Crystal & Space group & System & Method & Theoretical E_g^dir [eV] & observed \\
\hline
chalcopyrite AgGaS2 & I-42d & - & PW91 & 0.895 & band gap 2.73 eV (direct) \\
GeSe2 & Fdd2 & (100) surface, 12.7 Å slab & HSE06@PBE & 1.837 & bulk GeSe2 (P21/c): band gap 2.5 eV (crystalline) \\
beta-GaSe & P63/mmc & sheet, 2 layers & PBE+D3(BJ)+SOC & 1.562 & bulk GaSe (P63/mmc): smallest direct gap 1.97 eV (powder, diffuse reflectance) \\
tetragonal BaSnF4 & - & sheet, 1L & HSE06@PBE & 5.566 & - \\
B1 BaS & - & - & HSE06@PBE & 3.263 & smallest direct gap 3.94 eV (NaCl type, single crystal, 2 K, direct gap at X point) \\
ZnBi2Te4 & R-3m & sheet, 1L & PW91 & 1.038 & - \\
chalcopyrite CuInSe2 & I-42d & (110) surface, 8.2 Å slab & PBE & 0.823 & bulk CuInSe2 (chalcopyrite, I-42d): band gap 1.04 eV (300 K) \\
monoclinic InSe & - & - & LDA & 0.966 & InSe (rhombohedral, R3m): smallest direct gap 1.35 eV \\